First-principles data

Compound, Symmetry, System, measured, Method, Remark, Result
C14H8S6, P21/c, -, -, DD-RSH-CAM, -, computed smallest direct gap 2.882 eV
CdSnO2, Imma, -, -, r²SCAN+D3(BJ), -, formation energy -1.16 eV/atom
hexagonal Sc2InS, "P63/mmc, hexagonal", -, -, PET-OMat-S (machine-learned potential), -, bulk modulus 71 GPa
MnCo2PtNi4, P4/mmm, -, -, LDA, -, formation energy 0.01 eV/atom
epsilon-dititanium nitride, "P42/mnm, tetragonal", under biaxial strain of -1.2% in the (100) plane, unstrained Ti2N (P42/mnm): volume = 12.37 Å³/atom (diffraction), HSE06, -, volume 11.9 Å³/atom
cubic YGa3, "Pm-3m, cubic", keeping the YPt3 lattice, -, PET-OMAD-S (machine-learned potential), without LO-TO splitting, highest zone-center phonon frequency 247 cm-1
rhombohedral ZnSc2O, "R-3m, rhombohedral", -, -, SevenNet-l3i5 (machine-learned potential), doubtful: it relaxed to a cell whose proportions differ from the given one's by over 8%, elastic constant C44 72.15 GPa; Poisson's ratio (Hill average) 0.311; longitudinal speed of sound in a polycrystal 7.339 km/s; transverse speed of sound in a polycrystal 3.846 km/s; elastic Debye temperature 506.5 K
monoclinic K2HgSnS4, "C2, monoclinic", -, -, PBEsol, -, volume 27.6 Å³/atom
orthorhombic Co2Cu4AgPt, "Pmm2, orthorhombic", -, -, r2SCAN, -, net magnetic moment 0.52 μB/atom
triclinic C5H10N10O2, "P-1, triclinic", -, "volume = 10.41 Å³/atom (100 K, diffraction)", r²SCAN+D3(BJ), -, volume 10.1 Å³/atom
orthorhombic Ti3VC4, "Cmmm, orthorhombic", -, -, GFN1-xTB (tight binding), -, bulk modulus 262 GPa
monoclinic ordered Co3Al2.5Ga1.5, "Pm, monoclinic", "Pm configuration, 58% heteroatomic pairs", -, PBEsol, -, volume 12.6 Å³/atom
SC16 gallium monoarsenide, -, -, "GaAs (zincblende, F-43m): formation enthalpy = -0.383 eV/atom", LDA, doubtful: it includes the strain energy of another functional's geometry, formation energy -0.19 eV/atom
monoclinic ordered In0.8Ga0.2Sb0.4As0.6, "Cm, monoclinic", under biaxial strain of -0.5% in the (100) plane, -, r2SCAN, -, longest distance from Sb to its first shell of neighbours 2.826 Å; strain normal to the (100) plane 0.334 %
monoclinic Ca4Ni4Cd, "C2/m, monoclinic", -, -, PBEsol, -, formation energy -0.15 eV/atom
orthorhombic La3Cd4, "Immm, orthorhombic", keeping the La3Ga4 lattice, -, SOGGA, -, density of states within about 0.2 eV of the Fermi level 1.453 states/eV per atom